Formula	Case	Functional	Result	experiment
wurtzite AlN	-2% biaxial strain in the (0001) plane	MEAM (force field)	V/N 10.2 Å3/atom	unstrained AlN (P63mc): volume 10.43 Å³/atom (diffraction)
hcp Sn	-	PET-OMat-S (machine-learned potential)	energy relative to the diamond cubic phase 44.93 meV atom⁻¹	-